1. Li2PdO2 (Immm), -1.5% uniaxial strain along [010]: DFT-PBEsol static dielectric constant 12.1
2. Cd4Hg4Te7Se (P3m1): PET-OMat-S (machine-learned potential) E_f -0.32 eV/atom
3. RuRhAl2 (P4/mmm), +2% uniaxial strain along [110]: DFT-PBE mean transverse normal strain -0.478 %
4. ScInN2 (P3m1): GW (G₀W₀@PBE) computed energy gap 2.21 eV
5. orthorhombic SiSe2, +0.75% biaxial strain in the (001) plane: PBEsol+D3 (remark: doubtful: it relaxed to a cell whose proportions differ from the given one's by over 8%) hole eff. mass (directional harmonic avg.) 1.045 m_e, energy relative to the unstrained structure 0.361 meV atom⁻¹, average in-plane normal stress (+ tensile, − compressive) 0.295 GPa
6. Ni3Sb (P63/mmc): WC density of states within about 0.2 eV of the Fermi energy 0.774 states/eV per atom
7. ScBiFe2O6 (R3), spins ferromagnetic: DFT-HSE06 maximum site-projected spin moment 4.116 μB
8. ScBP2 (P3m1): MACE-MPA-0 (machine-learned potential) (remark: doubtful: it relaxed to a cell whose proportions differ from the given one's by over 8%) volume 16.1 Å3/atom
9. MnPS3, two-dimensional structure: HSEsol (remark: not the ground state) net magnetization 1.00 μ_B/atom
10. Sn4S5Se3 (Cm), -4.5% biaxial strain in the (100) plane, other dimensions held: DFT (LDA) energy relative to the unstrained structure 34.64 meV atom⁻¹, average in-plane normal stress (+ tensile, − compressive) -5.863 GPa
11. B2 MgAu: DFT-PBE volume 18.1 Å3/atom [observed: volume 17.31 Å³/atom (diffraction)]
12. SrNbO2S (P4/mmm): rSCAN (remark: doubtful: it includes the strain energy of another functional's geometry) E_f -2.52 eV/atom